First-principles data

DFT (PBE) run on ZnGeO2, two-dimensional crystal finished: lattice constant a = 3.849 Å, mean distance to the nearest neighbour = 2.025 Å, height between the outermost atoms = 1.436 Å, mean distance from Ge to its 4 nearest neighbours = 2.149 Å
DFT (PBEsol) run on C40 WSi2 finished: lattice constant a = 4.576 Å, lattice constant c = 6.603 Å; vs experimental value: a = 4.614, c = 6.414 Å (CrSi2 type, hexagonal, 300 K)
DFT (PBE) run on TaNbC in C2/m, under +1.5% of biaxial strain in the (11-20) plane finished: lattice constant a = 5.505 Å, lattice constant b = 3.103 Å, lattice constant c = 10.09 Å
r2SCAN+D3(BJ) run on WTaS3Se in P3m1 finished: lattice constant a = 3.276 Å, lattice constant c = 24.98 Å
PBE+D3(BJ) run on ordered Hf0.75Zr0.25SSe in P3m1 finished: lattice constant a = 7.329 Å, lattice constant c = 5.914 Å, density = 6.463 g/cm³, mean distance to the nearest neighbour = 2.580 Å, mean spacing of the layers = 5.914 Å
DFT (PBE) run on PdNi in R-3m finished: lattice constant a = 2.691 Å, lattice constant c = 25.55 Å
DFT (PBE) run on Al2O3 in R3m finished: lattice constant a = 3.040 Å, lattice constant c = 17.53 Å
DFT (PBEsol) run on PbSn in R-3m finished: lattice constant a = 3.408 Å, lattice constant c = 16.74 Å
DFT (PBEsol) run on Zr2V3Fe in R-3m, Mo substituting for Zr, 1 in 8 finished: lattice constant a = 5.113 Å, lattice constant c = 11.98 Å, mean distance from the doped site to its 16 nearest neighbours = 2.956 Å, change in volume per atom = -1.621 %
PBE+D3(BJ) run on ordered In0.5Ga0.5Se0.5Te0.5 in P1, Bi incorporated on the Te sublattice (site 1 of 2), 1 in 8 finished: lattice constant a = 4.030 Å, lattice constant b = 7.114 Å, lattice constant c = 8.798 Å, mean distance from the doped site to its 3 nearest neighbours = 2.832 Å, change in volume per atom = -0.404 %
DFT (PBEsol) run on Sn2Si6C7Ge in P3m1, P incorporated on the C sublattice (site 5 of 7), 4.76% P finished: lattice constant a = 3.295 Å, lattice constant c = 22.16 Å, mean distance from the doped site to its 4 nearest neighbours = 2.232 Å, change in volume per atom = 2.418 %
rev-vdW-DF2 run on GeSb2S2Te2 in R3m, Pb substituting for Sb (next to 3 S and 3 Te), 1 in 8 finished: lattice constant a = 4.086 Å, lattice constant c = 38.67 Å, mean distance from the doped site to its 6 nearest neighbours = 3.045 Å, change in volume per atom = 0.209 %
DFT-LDA run on Mg3S2Se in C2/m, Br incorporated on the S sublattice, under +2% of biaxial strain in the (11-20) plane ({110} on the underlying cubic axes), 1 in 8 finished: lattice constant a = 6.523 Å, lattice constant b = 3.706 Å, lattice constant c = 9.226 Å, mean distance from the doped site to its 6 nearest neighbours = 2.793 Å, change in volume per atom = 1.459 %
DFT (PBE) run on Ir2ZnB2 in I4/mmm finished: lattice constant a = 2.989 Å, lattice constant c = 12.72 Å, density = 13.77 g/cm³, mean distance to the nearest neighbour = 2.241 Å, shortest distance between two atoms = 2.113 Å; vs experimental value: a = 2.963, c = 12.621 Å (diffraction)
DFT (PBE) run on Ta3Nb3As2P4 in Cm finished: lattice constant a = 12.02 Å, lattice constant b = 3.363 Å, lattice constant c = 10.21 Å, β of the conventional cell = 106.5 °
DFT (PBEsol) run on NiAgCu2 in P21/m, Li substituting for Cu (next to 9 Cu and 3 Ni), 6.25% Li finished: lattice constant a = 4.548 Å, lattice constant b = 2.641 Å, lattice constant c = 8.499 Å, mean distance from the doped site to its 12 nearest neighbours = 2.570 Å, change in volume per atom = 0.240 %
DFT (PBE) run on PtNiGe in I-4m2, Zn incorporated on the Ni sublattice, 12.5% Zn finished: lattice constant a = 3.826 Å, lattice constant c = 6.448 Å, mean distance from the doped site to its 8 nearest neighbours = 2.632 Å, change in volume per atom = 1.619 %
DFT (PBEsol) run on B2NP in P3m1, Ge incorporated on the P sublattice, 11.1% Ge finished: lattice constant a = 2.870 Å, lattice constant c = 4.900 Å, mean distance from the doped site to its 4 nearest neighbours = 1.968 Å, change in volume per atom = 0.523 %
DFT (r2SCAN) run on ZrOSe in P4/nmm finished: lattice constant a = 3.675 Å, lattice constant c = 6.676 Å, density = 6.859 g/cm³, mean distance to the nearest neighbour = 2.433 Å, shortest distance between two atoms = 2.210 Å
DFT (PBEsol) run on TiCrC2 in R-3m finished: lattice constant a = 2.930 Å, lattice constant c = 14.43 Å, density = 5.753 g/cm³, mean distance to the nearest neighbour = 2.057 Å, shortest distance between two atoms = 2.039 Å
DFT (PBE) run on GeSi8C3 in Cm finished: lattice constant a = 9.697 Å, lattice constant b = 3.404 Å, lattice constant c = 11.98 Å
DFT (PBEsol) run on GeSi2N4 in Pm, S incorporated on the N sublattice (site 5 of 8), 6.25% S finished: lattice constant a = 7.839 Å, lattice constant b = 3.025 Å, lattice constant c = 7.965 Å, mean distance from the doped site to its 3 nearest neighbours = 2.191 Å, change in volume per atom = 4.878 %
DFT (PBE) run on S in Cmmm finished: lattice constant a = 3.623 Å, lattice constant b = 3.686 Å, lattice constant c = 2.568 Å, density = 3.104 g/cm³, mean distance to the nearest neighbour = 2.568 Å, shortest distance between two atoms = 2.568 Å; vs experimental value: S (S8 molecular solid, Fddd): density = 2.07 g/cm³ (298 K)
r2SCAN+D3(BJ) run on ordered In0.5Ga0.5Se0.75Te0.25 in P3m1 finished: lattice constant a = 3.967 Å, lattice constant c = 16.76 Å